compound	space group	functional	V/N [Å³ per atom]	expt.
Cs$_{2}$Pd$_{3}$Se$_{4}$	Fmmm	r2SCAN+rVV10	28.2	-
LaAuZnAs$_{2}$	Cm	r2SCAN+rVV10	22.2	-
ScOsGe	P$\bar{6}$2m	DFT-r2SCAN	16.1	-
Na$_{3}$AgS$_{2}$	Ibam	DFT-r2SCAN	23.0	volume = 23.06 Å³/atom (diffraction)